Simulation summary

Within r2SCAN+rVV10, Reuss's bound at 300 K, Ga12MgY4 in Im-3m is found to have a bulk modulus (Reuss bound) at 300 K calculated with r²SCAN of 72.7 GPa.

Within r2SCAN, Reuss's bound at 300 K, Ge2SiO6 in Ibam is found to have a bulk modulus (Reuss bound) at 300 K calculated with r²SCAN of 28.8 GPa.

SnInZr in Cmcm was studied in r2SCAN, Reuss's bound at 300 K, where its bulk modulus (Reuss bound) at 300 K calculated with r²SCAN equals 84.2 GPa.

Within r2SCAN, Reuss's bound at 300 K, AlB2-type tantalum diboride in P6/mmm is found to have a bulk modulus (Reuss bound) at 300 K calculated with r²SCAN of 302.0 GPa. As measured, TaB2 (P6/mmm) has a bulk modulus of 336.3 GPa (AlB2-type hexagonal, powder, equation of state from high-pressure X-ray diffraction).